| formula | symmetry | system | method | remark | result | measured |
|---|---|---|---|---|---|---|
| molybdenum tantalum carbide (MoTaC2) | R3m | - | DFT-PBEsol | - | formation energy 0.22 eV/atom | - |
| W | Im-3m | -1% biaxial strain in the (111) plane | DFT-PBEsol | - | resistivity times mean free path, ρλ (in the basal plane) 7.594 10⁻¹⁶ Ω m²; resistivity times mean free path, ρλ (along c) 7.638 10⁻¹⁶ Ω m²; energy relative to the unstrained cell 5.490 meV/atom; mean in-plane stress, positive in tension -5.577 GPa | - |
| Y-Au-Sn compound YAu2Sn | Fm-3m | - | DFT-PBEsol | - | bulk modulus 104 GPa | - |
| 2H-S2Sn | P-3m1 | -3% isotropic strain within the (0001) plane | PBE+rVV10L | - | electron effective mass 0.42 m_e | - |
| beta-cristobalite O2Si | I-42d | external pressure of 2 GPa | PET-OMat-S (machine-learned potential) | - | mean lattice thermal conductivity at 300 K 19.85 W/(m K); lattice thermal conductivity across the c axis at 300 K 20.99 W/(m K); lattice thermal conductivity along the c axis at 300 K 17.57 W/(m K); mean lattice thermal conductivity at 300 K with a single isotope of each element 19.90 W/(m K) | O2Si (amorphous, vitreous silica) at ambient pressure: thermal conductivity = 1.4 W/(m K) (298 K); O2Si (low quartz, P3121) at ambient pressure: thermal conductivity = 6.5 W/(m K) (single crystal, in the basal plane, 298 K); O2Si (quartz, P3121) at ambient pressure: thermal conductivity = 12 W/(m K) (along c, normal conditions) |
| AlAsNSb | R3m | at the lattice parameters of InAlNSb | vdW-DF2 | doubtful | mean Fermi velocity 4.124 10⁵ m/s | - |
| rocksalt CaTe | Fm-3m | - | DFT-PBEsol | - | bulk modulus 41 GPa | bulk modulus = 42 GPa (NaCl type, mean cation polyhedral modulus, equals crystal's by symmetry) |
| Al2AsGaP2 | P3m1 | (0001) in-plane biaxial strain of +3%, no out-of-plane cell relaxation | PBE0 | - | calculated band gap 2.57 eV | - |
| antifluorite Rb2Te | Fm-3m | - | PET-OMAD-S (machine-learned potential) | - | elastic Debye temperature 120.7 K | - |
| HfC2 | P6/mmm | - | DFT-r2SCAN | - | formation energy 0.73 eV/atom | - |
| B1 CaS | - | external pressure of 4 GPa | DFT-PBEsol | - | lattice constant a 5.532 Å; density 2.831 g/cm³; mean distance to the nearest neighbour 2.766 Å; shortest distance from Ca to its first shell of neighbours 2.766 Å; longest distance from Ca to its first shell of neighbours 2.766 Å; change in volume -5.597 % | CaS (Fm-3m) at ambient pressure: a = 5.69 Å (powder, X-ray diffraction); CaS (oldhamite, cubic, Fm-3m) at ambient pressure: density = 2.59 g/cm³ |
| B1 BaTe | - | - | rSCAN | - | electron effective mass 0.37 m_e | - |
| zinc-blende AlAs | F-43m | +2.25% uniaxial strain along [111] | GFN1-xTB (tight binding) | - | energy relative to the unstrained cell 3.236 meV/atom; uniaxial stress, positive in tension 2.161 GPa | - |
| gallium aluminum arsenide (GaAl2As3) | I-4m2 | - | GLLB-SC | - | calculated smallest direct gap 2.192 eV | - |
| Heusler TiCu2In | Fm-3m | - | PET-OMAD-S (machine-learned potential) | - | bulk modulus 125 GPa | - |
| sphalerite-type CdTe | - | - | DFT-PBEsol | - | elastic constant C44 19.71 GPa; Poisson's ratio (Hill average) 0.349; longitudinal speed of sound in a polycrystal 3.232 km/s; transverse speed of sound in a polycrystal 1.558 km/s; elastic Debye temperature 160.4 K | C44 = 20.18 GPa (zinc blende, 298 K), Poisson's ratio = 0.41 (zincblende), longitudinal speed of sound = 3.4 km/s (zincblende, 300 K), transverse speed of sound = 1.7 km/s (zincblende, 300 K), Debye temperature = 158 K (sphalerite, best fit to thermal property data) |